Calculated properties

At the PBEsol+D3(BJ)+SOC level, a sheet of Ga2SeS (space group R3m) (2 layers) (remark: doubtful) shows an ionisation energy of 5.44 eV.
According to TASK, a sheet of MoTlOI4 (space group C2) (2 layers) (remark: not the ground state) has an ionisation energy of 5.75 eV.
According to rev-vdW-DF2, a (100) film of Ba2Cu2O3 (about 13 Å thick (on the ordered crystal's own axes)) has an ionisation energy of 3.73 eV.
According to r2SCAN+D3(BJ)-ATM, the (110) surface of CaSiN2 (space group I-42d) (5.5 Å film) has an ionisation energy of 4.36 eV.
At the HSE12s level, a (1 0 0)-oriented surface of BaSF (space group No. 12) (5.9 Å film) shows an ionisation energy of 4.02 eV.
According to BEEF-vdW, a (112̄0)-oriented surface of ordered AlP₀.₅As₀.₂₅Sb₀.₂₅ (space group No. 156) (8.0 Å film) has an ionisation energy of 5.42 eV.
According to HSE06+D3, a sheet of Bi2Te3 (space group Pnma) (1 layer) has an ionisation energy of 5.60 eV. Measurements on Bi2Te3 (R-3m) find an ionisation energy of 5.3 eV (photoemission threshold).
According to MS1, the (100) surface of InAl4P4As (space group Imm2) (7.9 Å film) has an ionisation energy of 5.64 eV.
According to PBEsol, a (112̄0)-oriented film of FrLuSe₂ (about 8 Å thick (on the ordered crystal's own axes), with Rb for the outermost Fr) has an ionisation energy of 4.37 eV.
According to PBEsol, a (1 0 1)-oriented surface of AgAlSe₂ (space group No. 84) (12.9 Å film) has an ionisation energy of 5.88 eV.
At the r²SCAN level, a (1 1 0)-oriented surface of Sr₃Al₂Ge₄ (space group No. 12) (3.9 Å film) shows an ionisation energy of 2.90 eV.
According to PBEsol, the (010) surface of Ca4PBr5 (space group C2/m) (6.2 Å film) has an ionisation energy of 4.00 eV.
At the TASK level, a sheet of 3R-WS2 (space group R3m) (2 layers) shows an ionisation energy of 5.41 eV. As measured, WS2 (R3m) has an ionisation energy of 5.74 eV (film, 1 layer).
According to PBEsol, the (100) surface of SrLaGaO4 (space group I4mm) (3.8 Å film) has an ionisation energy of 4.65 eV.
According to WC, a (0 1 0)-oriented surface of ordered Ga₀.₄Al₀.₆P₀.₆Sb₀.₄ (space group No. 44) (10.1 Å film) has an ionisation energy of 4.71 eV.
According to HSE06@PBE, a (112̄0)-oriented surface of Na₄HgP₂ (space group No. 166) (9.9 Å film) has an ionisation energy of 3.95 eV.
According to sX-LDA, a (112̄0)-oriented surface of ordered LiBa₀.₅Ca₀.₅P (space group No. 164) (6.6 Å film) has an ionisation energy of 3.72 eV.
According to HSE06, a (001)-oriented film of NdTeCl (about 8 Å thick, with S for the outermost Te) has an ionisation energy of 6.27 eV.
According to r²SCAN, a (0 1 0)-oriented surface of Ag₂HgSiSe₃Te (space group No. 8) (4.2 Å film) has an ionisation energy of 5.54 eV.
According to r²SCAN, a (0 0 1)-oriented surface of CuBiO₃ (space group No. 14) (12.6 Å film) has an ionisation energy of 5.61 eV.
According to SCAN, a (1 0 1)-oriented surface of scheelite-type NaReO₄ (9.8 Å film) has an ionisation energy of 7.45 eV.
At the PBEsol level, a (1 0 0)-oriented surface of ordered Ga₀.₅Al₀.₅Sb (space group No. 29) (15.0 Å film) shows an ionisation energy of 4.42 eV.
At the HSE06 level, a substitutional cadmium impurity at the gallium site (site 4 of 6) in a sheet of Ga₃SeS₂ (1 in 18) (remark: doubtful) shows an ionisation energy of 6.38 eV.
At the r²SCAN level, the (100) surface of Hg2SeTe (space group Pmn21) (4.5 Å film) shows an ionisation energy of 5.38 eV.